{"compound": "InAl2PAs2", "space_group": "Immm", "method": "GGA-PBEsol", "average volume per atom [Å^3/atom]": 18.8}
{"compound": "TiMnRu2", "space_group": "P4/mmm", "method": "GGA-PBEsol", "average volume per atom [Å^3/atom]": 13.5}
{"compound": "SrThF6", "space_group": "R-3", "method": "r2SCAN meta-GGA", "average volume per atom [Å^3/atom]": 25.2}
{"compound": "ZrPdIn2", "space_group": "P4/mmm", "method": "GGA-PBEsol", "average volume per atom [Å^3/atom]": 19.2}
{"compound": "lithium indium telluride (LiInTe2)", "space_group": "P-3m1", "system": "+0.75% uniaxial strain along [11-20]", "method": "DFT-LDA", "average volume per atom [Å^3/atom]": 25.3}
{"compound": "CsPN2", "space_group": "Fd-3m", "method": "HSE06 hybrid DFT", "average volume per atom [Å^3/atom]": 13.6}
{"compound": "Ga2NSb", "space_group": "Pmc21", "system": "at 6 GPa", "method": "HSE06 hybrid DFT", "average volume per atom [Å^3/atom]": 17.6}
{"compound": "tetraindium tritelluride (In4Te3)", "space_group": "R-3m", "method": "HSE06 hybrid DFT", "average volume per atom [Å^3/atom]": 30.7, "experimental value": "In4Te3 (Pnnm): volume 31.62 Å³/atom (diffraction)"}
{"compound": "MgBeSbH", "space_group": "P3m1", "method": "PET-OMAD-S (machine-learned potential)", "average volume per atom [Å^3/atom]": 15.0}
{"compound": "tungsten (W)", "space_group": "Ibam", "method": "GGA-PBEsol", "average volume per atom [Å^3/atom]": 16.1, "experimental value": "W (Im-3m): volume 15.85 Å³/atom (298 K, diffraction)"}
{"compound": "YVOSe2", "space_group": "C2/m", "system": "at 5 GPa", "method": "HSE06 hybrid DFT", "average volume per atom [Å^3/atom]": 17.1}
{"compound": "Zn2TiGeO6", "space_group": "R3", "method": "GGA-PBEsol", "average volume per atom [Å^3/atom]": 9.8}
{"compound": "NbRu2Mo5", "space_group": "I4/mmm", "method": "PET-OMAD-S (machine-learned potential)", "average volume per atom [Å^3/atom]": 15.1}
{"compound": "Nb2PtAl3", "space_group": "P63/mmc", "method": "r2SCAN meta-GGA", "average volume per atom [Å^3/atom]": 15.6}
{"compound": "aluminum vanadate (AlVO4)", "space_group": "F-43m", "system": "-2% biaxial strain in the (001) plane", "method": "HSE06 hybrid DFT", "average volume per atom [Å^3/atom]": 20.5}
{"compound": "Rb3LuCl6", "space_group": "R-3", "method": "DFT-LDA", "average volume per atom [Å^3/atom]": 31.1}
{"compound": "Eu4SSe2Te", "space_group": "Cmmm", "method": "SevenNet-0 (machine-learned potential)", "average volume per atom [Å^3/atom]": 29.7}
{"compound": "In2Al2PSb3", "space_group": "R3m", "system": "-2% biaxial strain in the (0001) plane", "method": "GGA-PBEsol", "average volume per atom [Å^3/atom]": 28.6}
{"compound": "bismuth sulfochloride (BiSCl)", "space_group": "P3m1", "method": "vdW-DF3-opt1", "average volume per atom [Å^3/atom]": 27.4, "experimental value": "BiSCl (Pnma): volume 25.79 Å³/atom (diffraction)"}
{"compound": "MoSTe", "space_group": "F-43m", "method": "HSE12", "average volume per atom [Å^3/atom]": 22.2}
{"compound": "RbCu3S2", "space_group": "C2/m", "method": "HSE06 hybrid DFT", "average volume per atom [Å^3/atom]": 19.2}
{"compound": "Sr2Au", "space_group": "Pnnm", "system": "+2.4% biaxial strain in the (010) plane", "method": "OFR2", "average volume per atom [Å^3/atom]": 41.2}
{"compound": "Ag2Ga2SeSTe2", "space_group": "C2", "method": "r²SCAN+SOC", "average volume per atom [Å^3/atom]": 26.6}
{"compound": "AlB2-type WB2", "space_group": "P6/mmm", "method": "HSE06 hybrid DFT", "average volume per atom [Å^3/atom]": 8.7, "experimental value": "volume 8.03 Å³/atom (diffraction)"}